* Y2ScInN4 [Pmmm, orthorhombic]: PBE lattice constant a 3.390 Å, lattice constant b 4.755 Å, lattice constant c 6.759 Å, density 6.000 g/cm³, mean distance to the nearest neighbour 2.356 Å, mean distance from Y to its 6 nearest neighbours 2.389 Å
* Y3C2I [P-3m1]: PBE lattice constant a 3.734 Å, lattice constant c 10.44 Å, density 5.504 g/cm³, mean distance to the nearest neighbour 2.613 Å, shortest distance between two atoms 2.419 Å
* TaNbO5 [Pmn21, orthorhombic]: PBE lattice constant a 3.860 Å, lattice constant b 3.948 Å, lattice constant c 13.06 Å, density 5.903 g/cm³, mean distance to the nearest neighbour 1.887 Å, shortest distance between two atoms 1.794 Å
* ZnSiN2 [R3m, rhombohedral]: PBE+D3(BJ) lattice constant a 3.060 Å, lattice constant c 15.56 Å
* YScAl4N6 [Cm]: PBE lattice constant a 5.736 Å, lattice constant b 10.02 Å, lattice constant c 5.096 Å, β of the conventional cell 90.09 °
* NiSi2 [Fm-3m]: PBEsol lattice constant a 5.389 Å, density 4.876 g/cm³, mean distance to the nearest neighbour 2.333 Å, mean distance from Ni to its 8 nearest neighbours 2.333 Å [experiment: a = 5.395 Å (fluorite), density = 4.83 g/cm³]
* MgCu4Sn [F-43m]: PBEsol lattice constant a 6.971 Å [experiment: a = 7.044 Å (cubic, ordered Cu2Mg (C15) type, X-ray diffraction)]
* TiMoS2Se2 [P-6m2, hexagonal]: PBE+D3(BJ) lattice constant a 3.294 Å, lattice constant c 12.05 Å
* CsCl-type RuAl: PBE lattice constant a 3.004 Å [experiment: a = 2.992 Å (quoted from Fleischer et al.)]
* Ge4Si [I-4m2, tetragonal], Mn_Si center, 1 in 6: r²SCAN lattice constant a 3.998 Å, lattice constant c 28.01 Å, mean distance from the doped site to its 4 nearest neighbours 2.469 Å, change in volume per atom 0.759 %
* rutile-type RuO2: r²SCAN lattice constant a 4.480 Å, lattice constant c 3.107 Å [experiment: a = 4.491, c = 3.106 Å (tetragonal)]
* SrLaCuO4 [I4mm, tetragonal]: PBEsol lattice constant a 3.828 Å, lattice constant c 12.32 Å
* Ag6InSn [P4/mmm, tetragonal], under +3% of biaxial strain in the (001) plane: LDA lattice constant a 5.960 Å, lattice constant c 3.950 Å
* RuNiAl2 [Fm-3m, cubic], Ga_Al center, 1 in 16: PBEsol lattice constant a 5.842 Å, mean distance from the doped site to its 8 nearest neighbours 2.528 Å, change in volume per atom 0.116 %
* MgAl2 [I41/amd, tetragonal], In_Al center, under +1.5% of biaxial strain in the (001) plane, 1 in 16: PBEsol lattice constant a 5.476 Å, lattice constant c 7.616 Å, mean distance from the doped site to its 6 nearest neighbours 2.828 Å, change in volume per atom 1.489 %
* wurtzite MgTe, Se_Te center, 1 in 18: PBEsol lattice constant a 4.543 Å, lattice constant c 7.376 Å, mean distance from the doped site to its 4 nearest neighbours 2.610 Å, change in volume per atom -1.340 %
* IrPdGe [P31m]: PBE lattice constant a 6.473 Å, lattice constant c 3.833 Å
* Rb2SnO2 [P212121]: PBE lattice constant a 5.896 Å, lattice constant b 7.647 Å, lattice constant c 11.48 Å, density 4.128 g/cm³, mean distance to the nearest neighbour 2.379 Å, shortest distance between two atoms 2.029 Å [experiment: a = 5.761, b = 7.493, c = 11.167 Å (diffraction, on the paper's own axes)]
* Nb4CNS2 [P-3m1, trigonal]: PBE lattice constant a 3.321 Å, lattice constant c 11.50 Å, density 6.982 g/cm³, mean distance to the nearest neighbour 2.305 Å, shortest distance between two atoms 2.186 Å
* Y4AsO4Cl [P2/m, monoclinic]: PBE lattice constant a 6.632 Å, lattice constant b 3.854 Å, lattice constant c 6.819 Å
* TiSb2 [I4/mcm, tetragonal], Zr_Ti center, 1 in 8: r²SCAN lattice constant a 6.722 Å, lattice constant c 5.861 Å, mean distance from the doped site to its 10 nearest neighbours 2.990 Å, change in volume per atom 1.680 %
* NiO [R-3m, rhombohedral], Fe_Ni center, 1 in 14: PBE lattice constant a 2.973 Å, lattice constant c 7.264 Å, mean distance from the doped site to its 6 nearest neighbours 2.101 Å, change in volume per atom 0.762 %
* B3P2N [Cmc21, orthorhombic], O_N center, 1 in 8: PBEsol lattice constant a 8.967 Å, lattice constant b 5.137 Å, lattice constant c 4.968 Å, mean distance from the doped site to its 4 nearest neighbours 1.770 Å, change in volume per atom 1.040 %
* NiAs [Cm, monoclinic], Si_As center (site 2 of 2), 1 in 18: PBEsol lattice constant a 6.203 Å, lattice constant b 10.68 Å, lattice constant c 4.983 Å, mean distance from the doped site to its 6 nearest neighbours 2.320 Å, change in volume per atom -0.665 %
* β-AgI [P63mc], Te substituting for I, 1 in 18: PBEsol lattice constant a 4.542 Å, lattice constant c 7.456 Å, mean distance from the doped site to its 4 nearest neighbours 2.659 Å, change in volume per atom -0.656 %
* FeAl2B6 [C2/m, monoclinic]: PBEsol lattice constant a 8.113 Å, lattice constant b 2.966 Å, lattice constant c 6.103 Å
* Na2Zn2PSb [P4mm, tetragonal]: PBEsol lattice constant a 4.193 Å, lattice constant c 7.182 Å, density 4.332 g/cm³, mean distance to the nearest neighbour 2.731 Å, mean distance from P to its 4 nearest neighbours 2.522 Å
* ScNbB2 [Pmn21], C substituting for B (site 1 of 2), 1 in 16: PBE lattice constant a 3.142 Å, lattice constant b 6.462 Å, lattice constant c 4.778 Å, mean distance from the doped site to its 2 nearest neighbours 1.759 Å, change in volume per atom -0.850 %
* Pt2Ni3Cu, (001) surface slab, about 12 Å thick ({101} on the underlying tetragonal axes): LDA (remark: doubtful) lattice constant a 2.621 Å, lattice constant b 4.361 Å, mean distance to the nearest neighbour 2.491 Å, height between the outermost atoms 10.31 Å
* InGa2AsSb2 [P3m1, trigonal]: PBE lattice constant a 4.389 Å, lattice constant c 10.80 Å, density 5.276 g/cm³, mean distance to the nearest neighbour 2.632 Å, shortest distance between two atoms 2.496 Å
* galena (PbS) [Fm-3m]: PBE lattice constant a 6.006 Å [experiment: a = 5.936 Å (cubic, 299 K)]
* MgAg6Zn [P4/mmm, tetragonal]: r²SCAN lattice constant a 4.114 Å, lattice constant c 8.011 Å